PET-OMat-S+D3(BJ) (machine-learned potential) gives Bi₇SbTe₁₂ [R3m] a volume of 33.6 Å³ per atom. Experimentally, CsPbI3 (Pnma) has a volume of 44.51 Å³/atom (295 K, diffraction). PET-OMat-S (machine-learned potential) predicts that black orthorhombic cesium lead iodide has a volume of 48.5 Å³ per atom. DFT (PBEsol) predicts that Sn₂SiGe₃ (100) [Imm2] (H-terminated 4.2 Å slab) has a distance between the film's outermost nuclei other than H of 2.209 Å and a shortest distance between two atoms other than H of 2.378 Å. r2SCAN meta-GGA gives N substituting for O (next to 2 Sn) in Ba3Ti2SnO9 [Cmm2] (5.56% N) a calculated widest gap near the Fermi level of 1.317 eV and a calculated gap between filled and empty levels of 1.178 eV. DFT (PBE) predicts that neutral v(W) in WMoS₄ [R3m] (24-atom simulation cell, with respect to the elemental phases) (remark: doubtful: it includes the strain energy of another functional's geometry) has a formation energy of 6.16 eV. r2SCAN meta-GGA gives MoPtNi (100) [Imm2] (film thickness 6.7 Å) (remark: doubtful: it includes the strain energy of another functional's geometry) a surface energy of 2.71 J/m². vdW-DF predicts that Re substituting for Mo (site 2 of 2) in Mo3SnS8 [P-6m2] (16.7% Re) (remark: doubtful) has a net spin moment of the cell of 0.376 μB and a largest spin moment on one atom of 0.326 μB. In experiments on FeB (Pnma), the ordered moment is 1.1 μB (for Fe, 4 K, magnetisation). DFT (PBEsol) predicts that iron monoboride [Pnma] has a density of states within about 0.2 eV of the Fermi level of 0.784 states/eV per atom, a spin polarisation near the Fermi level of -75.38 % and a largest spin moment on one atom of 1.158 μB. DFT (PBE) predicts that tetragonal silver gallium sulfide (110) (film thickness 8.2 Å) has an ionization potential of 5.96 eV. DFT (PBEsol) predicts that titanium nitride (001) (film thickness 6.4 Å) (remark: doubtful: it includes the strain energy of another functional's geometry) has a surface energy of 1.55 J/m². PBEsol+D3 gives MgZnTe₂ (112̄0) [R3m] (film thickness 4.4 Å) an electron affinity of 2.68 eV. DFT (PBEsol) predicts that YScGa₂O₆ [R3] has a bulk modulus of 180 GPa. PBE+D3 predicts that AlBP₂ [C2/m] has a density of states within about 0.2 eV of the Fermi level of 0.071 states/eV per atom. TPSS gives neutral v(Si) in fluorite-type cobalt disilicide [Fm3̄m] (24 atoms per supercell) a density of states within about 0.4 eV of the Fermi level of 0.432 states/eV per atom. rSCAN predicts that Pt₂GeSi (100) [Pmn2₁] (film thickness 9.1 Å) (remark: doubtful) has a density of states within about 0.2 eV of the Fermi level of 0.375 states/eV per atom. WC predicts that Zn₂STe (112̄0) [R3m] (film thickness 8.1 Å) has an ionization potential of 5.49 eV. PW91 predicts that the (001) surface of PdSi [P4/nmm] (20.1 Å film) (remark: doubtful) has a density of states within about 0.2 eV of the Fermi level of 0.272 states/eV per atom. DFT (PBEsol) predicts that neutral Sc(In) in Sc₃In₂N₅ [Immm] (30-atom simulation cell, with respect to the elemental phases) has a formation energy of -4.50 eV. DFT (PBE) gives InGaAlP₃ (112̄0) [P3m1] (film thickness 8.0 Å) an electron affinity of 4.05 eV. DFT-LDA predicts that Sc₃Ga₂N₅ (100) [C2/m] (film thickness 13.9 Å) has an electron affinity of 4.08 eV. DFT (PBE) predicts that TaNbN₂ (112̄0) [P6̄m2] (film thickness 7.3 Å) has a density of states within about 0.2 eV of the Fermi level of 0.522 states/eV per atom. DFT (PBE) gives the (11-20) surface of Al4P3As [R3m] (5.9 Å film) an electron affinity of 5.11 eV. DFT (PBEsol) gives MgGdGa (101̄0) [P6̄2m] (film thickness 6.3 Å) a largest spin moment on one atom of 7.087 μB. PET-OMat-S (machine-learned potential) gives the (111) surface of fluorite-type PtAl2 [Fm-3m] (6.8 Å film) a surface energy of 1.06 J/m². MACE-MPA-0+D3(BJ) (machine-learned potential) gives a neutral P-on-Ga antisite in CuAu-ordered Ga2PAs [P-4m2] (under +1% of biaxial strain in the (001) plane, 32-atom cell, from the pure elements) a formation energy of 1.92 eV. r2SCAN meta-GGA gives Nb₂CN [P3m1] a density of states within about 0.2 eV of the Fermi level of 0.647 states/eV per atom and a mean Fermi velocity of 3.851 10⁵ m/s. r2SCAN+D3(BJ) gives Hf₃ZrSe₈ [P2/m] a calculated widest gap near the Fermi level of 0.739 eV and a calculated gap between filled and empty levels of 0.739 eV. WC predicts that orthorhombic lead chloride (100) (film thickness 15.1 Å) (remark: doubtful: it includes the strain energy of another functional's geometry) has a surface energy of 0.55 J/m². PET-OMat-S+D3(BJ) (machine-learned potential) gives InGa₅Se₄S₂ [Cm] a formation energy of -0.59 eV per atom. PBEsol+D3 gives neutral v(Ga) in AlGaN₂ [P4̄m2] (32 atoms per supercell) (remark: doubtful: the moment doesn't fit the electron count, so bands are partly filled on this k-mesh) a calculated widest gap near the Fermi level of 1.897 eV and a calculated gap between filled and empty levels of 0.000 eV. PET-OMat-S (machine-learned potential) predicts that Ge3Sn [R3m] has a volume of 27.1 Å³ per atom. r2SCAN meta-GGA predicts that Ag₂CuSn (010) [P2₁/m] (film thickness 4.6 Å) has a work function of 4.40 eV.